[LDA] TaRhGe (space group F-43m) (remark: without LO-TO splitting): highest phonon wavenumber at q = 0 (without LO–TO splitting) = 245 1/cm
[r2SCAN] Hf2ZrGeO8 (space group C222) (remark: without LO-TO splitting): highest phonon wavenumber at q = 0 (without LO–TO splitting) = 839 1/cm
[HSE06] BN (space group F-43m), +3.6% uniaxial strain along [001], other dimensions held (remark: without LO-TO splitting): highest phonon wavenumber at q = 0 (without LO–TO splitting) = 1043 1/cm; vs lab value: unstrained BN (zinc blende, F-43m): highest zone-centre phonon 1055 cm⁻¹ (UV Raman)
[MACE-MPA-0 (machine-learned potential)] MnPb2 (space group I4/mcm), +1.5% shear, axes [110] and [001] (remark: without LO-TO splitting): highest phonon wavenumber at q = 0 (without LO–TO splitting) = 111 1/cm
[PBEsol] GaP (space group I4mm) (remark: without LO-TO splitting): highest phonon wavenumber at q = 0 (without LO–TO splitting) = 313 1/cm; vs lab value: GaP (zinc blende, F-43m): highest zone-centre phonon 367 cm⁻¹ (Raman spectroscopy)
[PBEsol] ordered Ga0.75Al0.25As0.75Sb0.25 (space group R3m), +2.4% shear, axes [0001] and [1-100] (remark: without LO-TO splitting): highest phonon wavenumber at q = 0 (without LO–TO splitting) = 338 1/cm
[PET-MAD-S 1.6 (machine-learned potential)] LuZrCu2Ga2 (space group P-6m2) (remark: without LO-TO splitting): highest phonon wavenumber at q = 0 (without LO–TO splitting) = 226 1/cm
[PBEsol] Na2YBiTe3Se (space group Pm) (remark: without LO-TO splitting): highest phonon wavenumber at q = 0 (without LO–TO splitting) = 179 1/cm
[PET-OMAD-S (machine-learned potential)] TiAu4 (space group I4/m), +1.6% equibiaxial strain in (110) (remark: without LO-TO splitting): highest phonon wavenumber at q = 0 (without LO–TO splitting) = 200 1/cm
[PET-OMAD-S (machine-learned potential)] ordered Mg0.5Cd0.5SiP2 (space group I-4) (remark: without LO-TO splitting): highest phonon wavenumber at q = 0 (without LO–TO splitting) = 475 1/cm
[PBEsol] LiTaN2 (space group I-42d), same cell size and shape as LiVN2 (remark: without LO-TO splitting): highest phonon wavenumber at q = 0 (without LO–TO splitting) = 933 1/cm
[PBEsol] AgCuGa2O4 (space group P-6m2), -3.6% biaxial strain in the (0001) plane (remark: without LO-TO splitting): highest phonon wavenumber at q = 0 (without LO–TO splitting) = 741 1/cm
[PET-OMAD-S (machine-learned potential)] KTaO3 (space group Pm-3m) (remark: without LO-TO splitting): highest phonon wavenumber at q = 0 (without LO–TO splitting) = 525 1/cm; vs lab value: highest zone-centre phonon 543 cm⁻¹ (powder, 300 K, infrared reflectivity)
[PET-OMat-S (machine-learned potential)] K4H2ClBr (space group P2/m), +3% (001) biaxial strain, out-of-plane dimension fixed (remark: without LO-TO splitting): highest phonon wavenumber at q = 0 (without LO–TO splitting) = 533 1/cm
[r2SCAN] ZnN6 (space group C2), -0.8% biaxial strain in the (001) plane (remark: without LO-TO splitting): highest phonon wavenumber at q = 0 (without LO–TO splitting) = 2235 1/cm
[PET-MAD-S 1.6 (machine-learned potential)] Nb3RuN4 (space group P-3m1) (remark: without LO-TO splitting): highest phonon wavenumber at q = 0 (without LO–TO splitting) = 659 1/cm
[PET-MAD-S 1.6 (machine-learned potential)] Cu2CdSnS2Se2 (space group Fmm2) (remark: without LO-TO splitting): highest phonon wavenumber at q = 0 (without LO–TO splitting) = 301 1/cm
[SevenNet-l3i5 (machine-learned potential)] Ca4PbO5 (space group I4), same cell size and shape as Sr4PbO5 (remark: without LO-TO splitting): highest phonon wavenumber at q = 0 (without LO–TO splitting) = 353 1/cm
[PBEsol] LaLuCu2O2Se2 (space group P4mm), +2% (100) biaxial strain, out-of-plane dimension fixed (remark: without LO-TO splitting): highest phonon wavenumber at q = 0 (without LO–TO splitting) = 477 1/cm
[r²SCAN+D3(BJ)] SeOF2 (space group P21/m), external pressure of 2 GPa (remark: without LO-TO splitting): highest phonon wavenumber at q = 0 (without LO–TO splitting) = 1030 1/cm
[r2SCAN] CaMn2Bi2 (space group I4/mmm), external pressure of 0.5 GPa (remark: without LO-TO splitting): highest phonon wavenumber at q = 0 (without LO–TO splitting) = 193 1/cm
[r2SCAN] GaAl5As6 (space group P-4m2) (remark: without LO-TO splitting): highest phonon wavenumber at q = 0 (without LO–TO splitting) = 397 1/cm
[BEEF-vdW] CaAuAs (space group P63mc), same cell size and shape as CaAuSb (remark: doubtful; without LO-TO splitting): highest phonon wavenumber at q = 0 (without LO–TO splitting) = 181 1/cm
[r2SCAN] Ag2ZnGa (space group Cmmm) (remark: without LO-TO splitting): highest phonon wavenumber at q = 0 (without LO–TO splitting) = 177 1/cm
[r2SCAN] LaMoN3 (space group Pmc21) (remark: without LO-TO splitting): highest phonon wavenumber at q = 0 (without LO–TO splitting) = 930 1/cm
[r2SCAN] Hg3PI3 (space group Pm) (remark: without LO-TO splitting): highest phonon wavenumber at q = 0 (without LO–TO splitting) = 331 1/cm
[r2SCAN] hexagonal diamond Si (space group P63/mmc), +0.75% biaxial strain in the (0001) plane (remark: without LO-TO splitting): highest phonon wavenumber at q = 0 (without LO–TO splitting) = 510 1/cm; vs lab value: unstrained Si (4-layer polytype, P63/mmc): highest zone-centre phonon 516 cm⁻¹ (powder, Raman at room temperature)
[HSE06] Si5C (space group P3m1) (remark: without LO-TO splitting): highest phonon wavenumber at q = 0 (without LO–TO splitting) = 757 1/cm
[MACE-MPA-0 (machine-learned potential)] BaO3 (space group Aea2), external pressure of 5 GPa (remark: doubtful: it relaxed to a cell whose proportions differ from the given one's by over 8%; without LO-TO splitting): highest phonon wavenumber at q = 0 (without LO–TO splitting) = 872 1/cm
[PBEsol] TaW2Ti (space group Pm) (remark: without LO-TO splitting): highest phonon wavenumber at q = 0 (without LO–TO splitting) = 255 1/cm
[CHGNet 0.3.0 (machine-learned potential)] FeSi-type RuSi (space group P213), +1.5% uniaxial strain along [001] (remark: without LO-TO splitting): highest phonon wavenumber at q = 0 (without LO–TO splitting) = 190 1/cm
[PBEsol] ordered Mg0.2Cd0.6Hg0.2Se (space group R3m) (remark: without LO-TO splitting): highest phonon wavenumber at q = 0 (without LO–TO splitting) = 292 1/cm